DFT results

When AsCa3Sb (Pm-3m) is calculated with vdW-DF-C09, the atomic volume is 31.7 Å³/atom.

We ran GGA-PBEsol on ordered In0.25Al0.75 (Cmmm) and found that its a-axis lattice constant is 5.991 Å, its lattice parameter b is 8.073 Å, its unit-cell parameter c is 3.092 Å, its ρ is 4.347 g/cm3 and its mean nearest-neighbor separation is 2.951 Å.

We ran GGA-PBEsol on PbSn (Fm-3m) (fixed SnSb cell) (remark: doubtful) and found that its average electron speed at the Fermi level is 15.13 10⁵ m/s.

When ordered AlP0.6As0.4 (I-4m2) is calculated with PET-OMat-S+D3(BJ) (machine-learned potential), the elastic constant C44 is 57.59 GPa, the VRH Poisson's ratio is 0.275, the Vickers hardness (empirical model) is 6.586 GPa, the aggregate compressional wave velocity VP is 6.895 km/s, the transverse sound velocity vt of the polycrystalline aggregate is 3.842 km/s and the ΘD (elastic) is 460.0 K.

When ordered In0.25Ga0.75S (P3m1) is calculated with PBE+D3(BJ) (remark: without LO-TO splitting), the highest Γ-point phonon frequency is 346 1/cm.

When Pb2Pt (P31m) is calculated with SevenNet-0 (machine-learned potential), the atomic volume is 27.3 Å³/atom.

When ordered Ge0.75Si0.25 (P6_3mc) (under biaxial strain of -1.6% in the (0001) plane) is calculated with GFN1-xTB (tight binding), the atomic volume is 23.2 Å³/atom.

When BrCrS (Pmmn) (+1.6% [001] uniaxial strain) is calculated with rSCAN, the net spin moment is 1.00 μ_B/atom. Experimentally, unstrained BrCrS (orthorhombic layered van der Waals, Pmmn) has a saturation moment per atom of 0.9167 μB (single crystal, in a saturating field, magnetization).

When TiTaB2 (R-3m) is calculated with r²SCAN, the calculated electronic band gap is 0.00 eV.

When As2Cl2MnMo (Cm) (under biaxial strain of +0.8% in the (001) plane) is calculated with rev-vdW-DF2, the a-axis lattice constant is 11.74 Å, the lattice parameter b is 3.321 Å, the unit-cell parameter c is 5.957 Å, the ρ is 5.312 g/cm3, the mean nearest-neighbor separation is 2.449 Å and the shortest As–neighbor distance in the first coordination shell is 2.389 Å.

We ran MACE-MPA-0 (machine-learned potential) on cubic CsF3Pb (+0.5% [111] uniaxial strain) and found that its atomic volume is 23.7 Å³/atom. Measurements on unstrained CsF3Pb (Pm-3m) find a volume of 21.77 Å³/atom (diffraction).

We ran PET-OMat-S+D3(BJ) (machine-learned potential) on O4TaY (P2_1) (under biaxial strain of -1% in the (001) plane) and found that its E(ε) − E(0) is 2.611 meV atom⁻¹ and its half-trace of the in-plane stress tensor (compression negative) is -3.575 GPa.

When HfGeSi2O8 (Immm) is calculated with GGA-PBEsol (remark: without LO-TO splitting), the highest Γ-point phonon frequency is 913 1/cm.

When MnP-type FeP (shear strain of +2.25% between the [010] and [001] directions) is calculated with GGA-PBEsol, the largest single-site spin moment (m_max) is 0.592 μ_B, the E(ε) − E(0) is 2.874 meV atom⁻¹ and the shearing stress (τ) is 3.679 GPa. Experimentally, unstrained FeP (orthorhombic MnP-type, Pnma) has an ordered moment of 0.4 μB (for Fe, neutron powder diffraction).

When tetragonal YOCl (P4/nmm) (+3% biaxial strain in the (001) plane, other dimensions held) is calculated with GGA-PBEsol (remark: without LO-TO splitting), the highest Γ-point phonon frequency is 477 1/cm.

We ran GGA-PBE on Ge4NiPd2Pt (Pm) and found that its average DOS within approximately ±0.2 eV of the Fermi level is 0.314 states/eV per atom.